| formula | symmetry | system | method | remark | computed band-gap energy [eV] | experiment |
|---|---|---|---|---|---|---|
| CrTi₃ZrN₅ | I4mm | -1.6% (001) biaxial strain | r2SCAN+rVV10 | - | 0.0 | - |
| Zn₂HfSnO₆ | R3 | - | HSE06+D3(BJ) | - | 4.3 | - |
| GaGe₂SbSe₅ | P3m1 | same cell size and shape as ScGe₂SbSe₅ | DFT-LDA | doubtful: the gap is so narrow that the bands may be crossed or inverted | 0.1 | - |
| Cd4SeTe3 | P3m1 | +2% biaxial strain in the (0001) plane | GGA-PBEsol | - | 0.4 | - |
| WMoO6 | Cmmm | - | HSEsol | - | 1.2 | - |
| lanthanum aluminium oxide | P3m1 | same cell size and shape as LaScO₃ | PBEsol0 | - | 3.8 | unstrained LaAlO3 (rhombohedral perovskite, R-3c): band gap = 5.5 eV (single crystal, 300 K, VUV optical absorption) |
| AgAlPt₃O₈ | R3m | -1% (0001) biaxial strain | GGA-PBEsol | - | 1.0 | - |
| Ag₃Ni | Pm3̄m | - | GGA-PBEsol | - | 0.0 | - |
| MgCdZn6S8 | P-42m | - | revPBE | - | 2.1 | - |
| AgI | F-43m | -1.5% biaxial strain in the (001) plane | PBE+D4 | - | 1.3 | unstrained AgI (zincblende, F-43m): band gap = 2.8 eV |
| Bi3SbS3Te3 | - | sheet | HSE06@PBE | - | 1.3 | - |
| MgZr | P6̄m2 | - | PBE+SOC | - | 0.0 | - |
| CsLuF₄ | R3̄m | - | PBE0@PBE | - | 9.9 | - |
| HfTaC₂ | Cm | same cell size and shape as HfZrC₂ | r²SCAN | - | 0.0 | - |
| Ge3SiO8 | P2/m | +1% biaxial strain in the (100) plane | GW (G0W0 from PBE) | - | 4.4 | - |
| ordered Ge₀.₁₂₅Si₀.₈₇₅ | P4̄3m | - | GW (G0W0 from PBEsol) | - | 0.9 | - |